Calculated properties

## BiSbSe4 [P-1]
MS-PBEl results
effective mass of electrons: 0.19 m0

## Ta2WMoC4 [P3m1]
mTASK results
electronic density of states near the Fermi level (within about 0.4 eV): 0.424 states/eV per atom

## Y2Se2Te [Immm]
GGA-PBEsol results
remark: without LO-TO splitting
highest-frequency Γ mode without LO–TO splitting: 198 cm-1

## Ir3Co(11-20) slab [P-6m2], t_film = 4.0 Å
GGA-PBEsol results
specific surface energy: 3.24 J/m^2

## Hf3PtAl3Ge2 [P-62m], (10-10) surface, 11.7 Å film
r2SCAN+SOC results
work function: 3.69 eV

## Nb3SBr7 [P3m1]
MACE-MPA-0+D3(BJ) (machine-learned potential) results
volume: 26.0 Å³/atom

## La2TaNbO8 [P2], Lu substituting for La (site 1 of 2), 1 in 4
r²SCAN results
substitution energy E_sub: 0.41 eV

## Ca6Pt5Ag, (010)-oriented film, parent-cubic {110} orientation, thickness of about 7 Å, with replacement of the outermost calcium by strontium
MVS results
remark: doubtful
work function: 2.46 eV

## inverse Heusler Mn2CoGa [F-43m]
HISS results
computed E_gap: 0.00 eV
experiment: band gap 0 eV (metallic, no gap)

## Rh3In [I4/mmm], Zn on the In site, substituted fraction x = 1/8
r²SCAN results
substitution energy E_sub: 0.16 eV

## AgF2(101) slab [I4/mcm], t_film = 6.1 Å
PET-MAD-S 1.6 (machine-learned potential) results
specific surface energy: 0.34 J/m^2

## tetragonal SrMoO4, K on the Sr site, substituted fraction x = 1/8
GGA-PBEsol results
remark: doubtful: the moment doesn't fit the electron count, so bands are partly filled on this k-mesh
net spin magnetisation per cell: 0.719 Bohr magnetons
maximum local spin moment: 0.038 Bohr magnetons

## alpha-ZrSi [Pnma]
r²SCAN results
formation enthalpy: -0.99 eV per atom
experiment: formation enthalpy -37 kcal/mol (FeB type, 298 K)

## WRh7 [Fm-3m], neutral Rh on the W site, supercell size: 32 atoms, chemical potential limit: Rh-rich
PET-MAD-S 1.6 (machine-learned potential) results
formation energy: -0.03 eV

## Ti5CuSb2 [C2/c]
HSE results
electronic density of states near the Fermi level (within about 0.4 eV): 0.735 states/eV per atom

## Y2HfGa2(100) slab [P4/mbm], t_film = 14.5 Å
r²SCAN results
mean nearest-neighbour distance: 2.803 Å
slab thickness between the outermost nuclei: 13.29 Å
shortest nearest-neighbor distance: 2.602 Å

## WMoS2Te2 [P21/m], I on the S site (next to 3 W), substituted fraction x = 1/8
HISS results
electronic density of states near the Fermi level (within about 0.4 eV): 0.221 states/eV per atom

## Pd3Bi2MnO8 [P-1], Sb on the Bi site, substituted fraction x = 1/4
GGA-PBEsol results
electronic density of states near the Fermi level (within about 0.4 eV): 0.222 states/eV per atom
spin polarisation near the Fermi level: -38.37 %
net spin magnetisation per cell: 5.245 Bohr magnetons
maximum local spin moment: 2.359 Bohr magnetons

## Sr2MnWO6 [P21/c], neutral Sr vacancy, calculated in a cell of 40 atoms
r2SCAN+rVV10 results
remark: not the ground state
net spin magnetisation per cell: 18 Bohr magnetons
maximum local spin moment: 4.093 Bohr magnetons

## Ca2Zn3GaGe4 [C222], Cd substituting for Zn (4-fold site), 1 in 9
HISS results
electronic density of states near the Fermi level (within about 0.4 eV): 0.160 states/eV per atom

## KTcCl3 [Cc], neutral interstitial Tc, calculated in a cell of 40 atoms
TASK results
net spin magnetisation per cell: 1 Bohr magnetons
maximum local spin moment: 1.192 Bohr magnetons

## Ti3GaO [Cmcm], (110) surface, 5.9 Å film
DFT-LDA results
electronic density of states near the Fermi level (within about 0.2 eV): 1.032 states/eV per atom

## Mn5Co [Cmmm]
r²SCAN results
remark: doubtful
computed E_gap: 0.00 eV

## Ba2Ag3In6 [P-62m]
GGA-PBEsol results
volume: 26.9 Å³/atom